| compound | space group | system | method | result | measured |
|---|---|---|---|---|---|
| SrCu₂O₃ | Cmmm, no. 65 | Se_O (6-fold site), sublattice concentration 1/18 | PBEsol+DMFT | largest lasting moment of a d shell in the paramagnet 0.737 μB; largest instantaneous moment of a d shell 0.931 μB | - |
| L21 CeCu₂In | - | - | MACE-MPA-0 (machine-learned potential) | volume 19.5 Å³ per atom | volume 19.57 Å³/atom (diffraction) |